DFT results

K3PtO4 [#139] by r2SCAN -> calculated band gap 0.96 eV
Zr2NbVSi2 [#115] by r2SCAN (remark: the magnetic order is undecided) -> magnetic moment 0.00 μB per atom
Cs3In4B4N4 [#187] by r2SCAN+rVV10 -> magnetic moment 0.00 μB per atom
InGaO3 [#33] by HSE06 -> calculated band gap 3.31 eV; vs experiment: InGaO3 (β-Ga2O3 type, C2/m): band gap = 3.3 eV (approximate)
CsAlTe2 [#122] by HSE06+D3 -> calculated band gap 3.07 eV
KTlZnB2O5 [#2] by r2SCAN -> bulk modulus 28 GPa
CsFe14Co12Ga4 [#123] by r2SCAN (remark: the magnetic order is undecided) -> magnetic moment 2.06 μB per atom
Sr2Ce2O5 [#63] by r2SCAN -> shear modulus 34 GPa, Young's modulus 92 GPa
KFe6Co6Ge6 [P-6] by r2SCAN -> density 6.79 g/cm³, cohesive energy 4.26 eV/atom, states at Fermi level 0.372 per eV per atom
rock-salt PbTe [#225] by r2SCAN+rVV10 -> density 8.13 g/cm³, energy above competing phases -282 meV/atom, cohesive energy 3.29 eV/atom; vs experiment: density = 8.16 g/cm³ (300 K), cohesive energy = 465 kJ/mol, or 2.41 eV per atom (heats of formation)
SrAg24Ni7F48 [#2] by r2SCAN+U -> bulk modulus 71 GPa
CsCo3O6 [#63] by r2SCAN -> bulk modulus 73 GPa
NdYGe2 [#31] by r2SCAN -> bulk modulus 82 GPa
ordered CdTe0.5S0.5 [#156] by r2SCAN+rVV10 -> calculated least direct gap 0.43 eV
CuCrO2 [P63/mmc] by r2SCAN+U -> largest atomic moment 2.44 μB, magnetisation 0.00 T, lead of parallel spins over the best other order -7 meV per magnetic atom; vs experiment: CuCrO2 (R-3m): ordered moment = 2.8 μB (single crystal, for Cr, 5 K, neutron diffraction)
CuTaO3 [#148] by r2SCAN+U+rVV10 -> density 8.42 g/cm³, energy above competing phases 97 meV/atom
Ag3VSe4 [#215] by r2SCAN -> density 4.90 g/cm³, energy above competing phases 6 meV/atom, cohesive energy 3.31 eV/atom
RbGaSe3 [#14] by r2SCAN+rVV10 -> density 4.30 g/cm³, energy above competing phases 29 meV/atom, cohesive energy 3.28 eV/atom
HfMo7 [#12] by r2SCAN -> magnetic moment 0.00 μB per atom
Ca5(PO4)3F [P63/m] by a hybrid's calculation of manganese's light (HSE06 ΔSCF on r2SCAN+U's structure, scaled to measurement) -> energy of Mn²⁺'s emission 2.31 eV
BiScS3 [Pnma] by r2SCAN+rVV10 -> calculated band gap 1.88 eV
TaWN [#129] by r2SCAN+rVV10 -> shear modulus 197 GPa, Young's modulus 496 GPa
W8CuSi15 [#99] by r2SCAN -> density 10.08 g/cm³, cohesive energy 5.98 eV/atom, states at Fermi level 0.262 per eV per atom
BaLuHO2 [#154] by DD-r2SCANH with spin-orbit coupling -> excess of the least direct gap over the band gap by DD-r2SCANH 0.13 eV
Sr4CuO2(O2)3 [#9] by r2SCAN+U+rVV10 -> bulk modulus 64 GPa
GdZr6WO16 [I422] by r2SCAN -> volume 11.3 Å³ per atom
Ca5Al2Si2N8 [#60] by r2SCAN -> bulk modulus 137 GPa
Ti2GaGeSbTe [#115] by r2SCAN -> magnetic moment 0.00 μB per atom
YGa2 [#191] by r2SCAN -> density 6.07 g/cm³, energy above competing phases -63 meV/atom, cohesive energy 4.04 eV/atom, states at Fermi level 0.36 per eV per atom
Ba4FeMo3O16 [#81] by r2SCAN+U -> density 4.81 g/cm³, energy above competing phases 49 meV/atom
Lu2MgHfTe6 [#162] by r2SCAN+rVV10 -> calculated band gap 0.86 eV
Cu3SeI2 [#44] by r2SCAN -> shear modulus 16 GPa, Young's modulus 44 GPa